Calculated properties

YZn3 (Pnma); PET-OMAD-S (machine-learned potential); E_form: -0.39 eV/atom; vs measured: formation enthalpy = -160 kJ/mol (give or take 0.02, extrapolated from higher temperatures, at 298 K, from the vapour pressure of zinc)